| Crystal | Space group | System | Functional | Remark | Result | experiment |
|---|---|---|---|---|---|---|
| YGaH$_6$ | R$\bar{3}$m | - | HSE06 | - | calculated band-gap energy 0.00 eV | - |
| Tl$_2$PBi | I$\bar{4}$2d | - | r2SCAN | - | electronic DOS in a window of about ±0.2 eV centered on the Fermi energy 0.093 states/eV per atom | - |
| MgSbSeSI | C2/m | - | r²SCAN+SOC | - | formation energy per atom -0.88 eV/atom | - |
| scheelite-type yttrium orthovanadate | I4$_1$/a | biaxial ε$_∥$ = -1%, (100) plane | PBEsol | - | strain energy 1.585 meV/atom; avg. in-plane stress (+ = tension) -2.184 GPa | - |
| Mg$_6$AgSn | P4/mmm | - | HSE03 | - | minimum optical phonon frequency ω$_{min}$ at the Γ point (imaginary modes negative) 63.07 1/cm | - |
| GeSb2Se4 | R-3m | -0.75% uniaxial strain along [0001] | r²SCAN+rVV10 | - | strain energy 0.175 meV/atom; uniaxial stress (tension positive) -0.292 GPa | - |
| Cd3ZnS3Se | R3m | - | DD-RSH-CAM | - | calculated minimum direct band gap 2.619 eV | - |
| ScGaAl$_2$N$_4$ | R3m | biaxial ε$_∥$ = +1.5%, (0001) plane | PBEsol | - | strain energy 5.900 meV/atom; avg. in-plane stress (+ = tension) 5.561 GPa | - |
| CaWF$_6$ | P312 | - | PBEsol | - | K$_0$ 32 GPa | - |
| Bi$_3$S$_3$O$_2$ | I4/mmm | (001) in-plane biaxial strain of +2.4%, no out-of-plane cell relaxation | r²SCAN+D3(BJ) | - | strain energy 16.03 meV/atom; avg. in-plane stress (+ = tension) 4.921 GPa | - |
| In3Al2P2Sb3 | R3m | +3% biaxial strain in the (0001) plane, other dimensions held | HSE06 | - | calculated minimum direct band gap 0.196 eV | - |
| Rb2HfCl2Br4 | C2/m | - | LDA | doubtful: it includes the strain energy of another functional's geometry | formation energy per atom -2.01 eV/atom | - |
| Y$_2$ZrCu$_3$ | P$\bar{3}$m1 | - | r2SCAN | - | ρ$_0$ × λ (∥ c) 16.86 10⁻¹⁶ Ω m² | - |
| Pb$_2$Sn$_2$Se$_2$TeS | Cm | uniaxial [010] strain of -1.6% | r2SCAN | doubtful: the cells may differ in a second way, such as a distortion that only some of them made, so their differences needn't come from the stated change | calculated minimum direct band gap 0.509 eV | - |
| Mg$_4$La$_2$Zn$_3$Hg | Amm2 | - | PET-OMat-S (machine-learned potential) | - | formation energy per atom -0.28 eV/atom | - |
| arsenic trisulfide (As$_2$S$_3$) | C2/m | - | rev-vdW-DF2 | - | atomic volume 21.2 A^3/atom | As2S3 (P21/c): volume = 23.14 Å³/atom (diffraction) |